DFT results

Ge3TeS2 [Pnma, no. 62] by hybrid DFT (HSE06) → theoretical band gap Eg 1.40 eV
LiYS2 [P-3m1] by DD-r2SCANH with spin-orbit coupling → theoretical band gap Eg 3.47 eV
tetragonal scheelite bismuth vanadium tetraoxide by hybrid DFT (HSE06) → theoretical band gap Eg 3.25 eV
SrS4O13 [C2/c, no. 15] by hybrid DFT (HSE06) → theoretical band gap Eg 6.81 eV
tin niobate (SnNb2O6) [P-31m, no. 162] by r2SCAN+rVV10 → theoretical band gap Eg 1.31 eV; vs observed: SnNb2O6 (C2/c): optical gap 2.3 eV (powder, diffuse reflectance)
cesium hexafluoroniobate(V) (CsNbF6) [R-3, no. 148] by hybrid DFT (HSE06) → theoretical band gap Eg 7.63 eV
sodium tin tribromide (NaSnBr3) [R3c, no. 161] by DD-r2SCANH with spin-orbit coupling → theoretical band gap Eg 3.68 eV
H2Si2O3 [Fdd2] by DFT (r2SCAN) → theoretical band gap Eg 7.43 eV
BaAl2O4 [P6322] by hybrid DFT (HSE06) → theoretical band gap Eg 5.60 eV; vs observed: BaAl2O4 (P63): band gap 5.8 eV (approximate)
BaGa2Ge2O8 [C2/c, no. 15] by DFT (r2SCAN) → theoretical band gap Eg 4.12 eV
K3NaMo2O8 [C2/c, no. 15] by hybrid DFT (HSE06) → theoretical band gap Eg 5.97 eV
boron antimonide (BSb) [F-43m, no. 216] by GW (G0W0@r2SCAN) → theoretical band gap Eg 1.31 eV
AgFeSe2 [P-4m2, no. 115] by hybrid DFT (HSE06) → theoretical band gap Eg 1.27 eV; vs observed: AgFeSe2 (chalcopyrite, I-42d): band gap 0.23 eV
Rb2GaF7 [P4/mmm, no. 123] by hybrid DFT (HSE06) → theoretical band gap Eg 4.73 eV
ScSeBr [P21/m, no. 11] by HSE06+D3 → theoretical band gap Eg 2.71 eV
NaHfRuH6 [I-4, no. 82] by DFT (r2SCAN) → theoretical band gap Eg 0.00 eV
β-stannous selenide by hybrid DFT (HSE06) → theoretical band gap Eg 0.54 eV; vs observed: SnSe (orthorhombic (GeS-type, Pnma)): band gap 0.99 eV (single crystal, 20 K, x-polarised optical absorption)
Cu3TeI [P-3m1, no. 164] by hybrid DFT (HSE06) → theoretical band gap Eg 0.13 eV
LiNiN [Pmc21] by DFT (r2SCAN) → theoretical band gap Eg 0.37 eV
LiLuS2 [R-3m, no. 166] by hybrid DFT (HSE06) → theoretical band gap Eg 2.97 eV
SrBe3O4 [P-62c, no. 190] by hybrid DFT (HSE06) → theoretical band gap Eg 5.73 eV
LiMg2In2 [Cmcm, no. 63] by DFT-PBEsol → theoretical band gap Eg 0.00 eV
Ra2P2S6 [R-3m] by G0W0 with spin-orbit coupling → theoretical band gap Eg 4.09 eV
BaCa2Bi2 [P-3m1, no. 164] by hybrid DFT (HSE06) → theoretical band gap Eg 1.61 eV